Simulation summary

Crystal & Symmetry & System & experiment & Theory & Result \\
\hline
CsFMoO3 & P4bm & (111)-oriented surface & - & r2SCAN+rVV10 & surface energy per unit area 0.52 J/m2 \\
manganese antimonide MnSb3 & Im-3 & - & - & r²SCAN & bulk modulus 41 GPa \\
lanthanum iridium silicide LaIrSi & P213 & - & volume 21.47 Å³/atom (diffraction) & r²SCAN & V/N 21.9 Å^3/atom \\
magnesium niobium oxide Mg3NbO5 & I4mm & - & - & r²SCAN & volumetric mass density 3.51 g/cc; E_hull (compound itself excluded from the hull) 255 meV per atom; cohesion energy 5.55 eV atom⁻¹ \\